compound & space group & case & method & remark & result & experiment \\
\hline
O4 Te3 & Pmmm & - & PBE+D3(BJ) & doubtful: the gap is so narrow that the bands may be crossed or inverted & computed minimum vertical band gap 0.315 eV & - \\
Nb1 O6 Pb2 Sn1 & P4/mmm & 10 GPa & LDA & - & N(E) within ~0.2 eV of EF 0.390 states/eV per atom & - \\
Cd1 Mg1 Te2 & R3m & - & PBE & - & unit-cell parameter a 4.636 Å; c-axis lattice parameter 22.63 Å; mass per unit volume 4.635 g/cm3; avg. NN distance rNN 2.827 Å & - \\
Al1 Co1 Mn1 Nb1 & F-43m & -1.5% equibiaxial strain in (001) & PBEsol0 & doubtful: the step to a band edge, which was taken from another method's bands, may not hold here & computed minimum vertical band gap 1.753 eV & - \\
Co3NiSi4 & P21 & +4.5% biaxial strain in the (100) plane & r2SCAN & - & computed bandgap energy 0.00 eV & - \\
B4 Fe3 Ni1 & Cm & -0.5% axial strain in the [100] direction & PBE & - & magnetization M 0.20 μB/atom & - \\
C1 N1 Ta2 & P-6m2 & +1.2% axial strain in the [0001] direction & PBEsol & - & N(E) within ~0.2 eV of EF 0.531 states/eV per atom; mean carrier speed at the Fermi energy 3.826 10⁵ m/s & - \\
As5 Ga7 Sb2 & R3m & - & SevenNet-l3i5 (machine-learned potential) & - & minimum optical phonon frequency ω_min at the Γ point (imaginary modes negative) 27.53 1/cm & - \\
Li1 Sb1 Te2 & Fd-3m & - & PBEsol & - & electron effective mass 0.20 mₑ & - \\
AuBr & P42/ncm & -2.4% biaxial strain in the (001) plane & HSE06 & - & computed minimum vertical band gap 2.079 eV & - \\
As2 Nb1 Sc1 & P-6m2 & 5 GPa & HSE06 & - & computed bandgap energy 0.00 eV & - \\
Pd1 Se1 & P4_2/m & - & PET-OMat-S (machine-learned potential) & - & volume per atom 20.5 Å3/atom & Pd1 Se1 (P42/mbc): volume 19.50 Å³/atom (153 K, diffraction) \\
CdHgBeTe3 & P3m1 & +1.5% uniaxial strain along [1-100], other dimensions held & RPBE & - & electron effective mass 0.07 mₑ & - \\
rock-salt AgCl & Fm-3m & - & PBE+SOC & - & computed bandgap energy 1.12 eV & band gap 3.0 eV \\
Ba2 F3 N3 Ti2 & Cm & - & PET-MAD-S 1.6 (machine-learned potential) & without LO-TO splitting & highest phonon wavenumber at q = 0 (without LO–TO splitting) 856 1/cm & - \\
Ag3 Li1 & I4/mmm & (001) biaxial strain, ε∥ = +1.5%, ε⊥ = 0 & revPBE+D3(BJ) & - & N(E) within ~0.2 eV of EF 0.294 states/eV per atom; mean carrier speed at the Fermi energy 10.76 10⁵ m/s & - \\
Co2 Ge3 Ni2 Si1 & Pm & - & MACE-MPA-0 (machine-learned potential) & - & minimum optical phonon frequency ω_min at the Γ point (imaginary modes negative) 112.4 1/cm & - \\
Ge3 Si1 & P-4m2 & [001] axis strained by +2%, remaining dimensions unchanged & GFN1-xTB (tight binding) & without LO-TO splitting & highest phonon wavenumber at q = 0 (without LO–TO splitting) 306 1/cm & - \\
dhcp Co & P63/mmc & - & r2SCAN+rVV10 & - & volume per atom 10.6 Å3/atom & Co (Fm-3m): volume 11.13 Å³/atom (diffraction) \\
β-SbO2 & C2/c & -0.8% axial strain in the [001] direction & PBEsol+D3(BJ) & - & volume per atom 12.5 Å3/atom & unstrained SbO2 (C2/c): volume 12.66 Å³/atom (diffraction) \\
Au1 Cu1 Sn2 & R-3 & +2% equibiaxial strain in (0001) & SCAN & - & N(E) within ~0.4 eV of EF 0.314 states/eV per atom & - \\
FeB4 & Pnnm & -2.4% biaxial strain in the (100) plane & PBEsol & - & N(E) within ~0.2 eV of EF 0.332 states/eV per atom; strain energy 16.97 meV atom⁻¹; direction-averaged in-plane stress σip (positive for tension) -16.16 GPa & - \\
Cd1 Pb1 Se1 Te1 & R3m & - & MACE-MPA-0 (machine-learned potential) & - & Hill shear modulus 14.91 GPa; E_Hill 39.54 GPa; C11 60.49 GPa; C12 32.69 GPa; C13 25.63 GPa; C33 53.21 GPa & - \\
Hf2 Ni3 Si4 & Cmce & +1% equibiaxial strain in (001) & optB88-vdW & - & computed bandgap energy 0.00 eV & - \\